Calculated properties

Within r2SCAN meta-GGA, NbIn₄ [Im-3m, cubic] is found to have a shear modulus μ of 37 GPa and a Young's modulus E of 92 GPa. Within r2SCAN meta-GGA, the (101) surface plane of YCoGa [Pnma, orthorhombic] (remark: on (101), next to Co, Ga and Y) is found to have a DFT-r2SCAN reaction barrier for N₂ dissociation from the adsorbed molecular precursor of 0.97 eV, a r2SCAN transition-state energy for N₂ dissociation of -0.45 eV and a r2SCAN dissociative adsorption energy of N₂ (adjacent fragments) of -1.95 eV. Sc₆Ni₁₂Pt₄Si₇ [F-43m, cubic] was studied in r2SCAN meta-GGA, where its magnetic moment equals 0.00 μB/atom. Within r2SCAN+rVV10, the (001) surface plane of Ba₂CuS₃ [Immm, orthorhombic] is found to have a surface energy of 0.44 J/m^2. A dilute Cu impurity in Ti₂BC [C2/m, monoclinic] was studied in r2SCAN meta-GGA, where its solution energy of Cu equals 2.15 eV, its solution energy of Cu referenced to its chemical potential at saturation equals 2.25 eV, its V(cell with one Cu solute) − V(pristine cell) equals 10.0 Å^3 and its ΔH_sol(saturation) − ΔH_sol(elemental reference) equals 0.10 eV. Pd₂PtB [C2/c, monoclinic] was studied in r2SCAN meta-GGA, where its compression modulus equals 204 GPa. Na₂NbF₆ [P-31m, trigonal] was studied in r2SCAN meta-GGA, where its formation enthalpy equals -3.20 eV per atom. Ag₇AuP₈N₁₆ [P-4, tetragonal] was studied in r2SCANh, where its calculated SOC-corrected band gap equals 2.50 eV, its density ρ equals 6.73 g/cc and its formation energy ΔE_cp relative to the most competing phases equals 153 meV/atom. Within r2SCAN+rVV10, TlInSeS [R3m, rhombohedral] is found to have a density ρ of 7.08 g/cc, a formation energy ΔE_cp relative to the most competing phases of 18 meV/atom and an E_coh per atom of 3.37 eV per atom. Within HSE06 hybrid DFT, MgAl₂SiC₃ [P6₃mc, hexagonal] is found to have a calculated direct band gap of 3.45 eV. Within r2SCAN+rVV10, the (010) surface plane of InSn₂Te₂I [Cmcm, orthorhombic] is found to have a surface energy of 0.24 J/m^2. Ta3Re [Fm-3m] was studied in r2SCAN meta-GGA, where its shear modulus μ equals 79 GPa and its Young's modulus E equals 213 GPa. The (010) surface plane of Zn₃Ga₂Sn₂SiN₈ [Pc, monoclinic] was studied in r2SCAN meta-GGA, where its surface energy equals 1.77 J/m^2. LaPrSn₆ [Amm2, orthorhombic] was studied in r2SCAN meta-GGA, where its volume equals 29.1 Å³/atom. Zr₃C₂ [P-3m1, trigonal] was studied in r2SCAN+rVV10, where its formation enthalpy equals -0.86 eV per atom. Within r2SCAN meta-GGA, Sc₇Ti₃B₁₂N₃Cl [P3m1, trigonal] is found to have a volume of 10.3 Å³/atom. The (100) surface of Os2GeSi2 [Pbcn] was studied in r2SCAN meta-GGA (remark: may be polar), where its surface energy equals 2.17 J/m^2. Within r2SCAN meta-GGA, Zr₃GeO₈ [I-42m, tetragonal] is found to have a shear modulus μ of 64 GPa and a Young's modulus E of 175 GPa. Within DD-r2SCANH with spin-orbit coupling, Cs₂AcF₅ [Pnma, orthorhombic] is found to have an excess of the smallest direct bandgap over the fundamental bandgap at the DD-r2SCANH level of 0.02 eV. HfZr₂Se₂ [I4/mmm, tetragonal] was studied in r2SCAN+rVV10, where its formation enthalpy equals -1.21 eV per atom. The (121) surface plane of AgCdBeAlS₄ [I-4, tetragonal] was studied in r2SCAN+rVV10, where its surface energy equals 0.80 J/m^2. HfTi₃O₈ [P2/c, monoclinic] was studied in HSE06 hybrid DFT, where its calculated direct band gap equals 4.60 eV, its calculated SOC-corrected band gap equals 4.48 eV, its density ρ equals 5.85 g/cc and its formation energy ΔE_cp relative to the most competing phases equals 40 meV/atom. orthorhombic SrCuO₂ was studied in HSE06 hybrid DFT, where its calculated direct band gap equals 3.48 eV. Experiment gives it an optical gap of 1.42 eV (roughly, for light polarised along the Cu–O chains, at 300 K, by optical absorption and photoreflectance, on a single crystal). delafossite AgScO₂ was studied in r2SCAN meta-GGA, where its density ρ equals 5.57 g/cc, its formation energy ΔE_cp relative to the most competing phases equals -31 meV/atom and its E_coh per atom equals 5.63 eV per atom.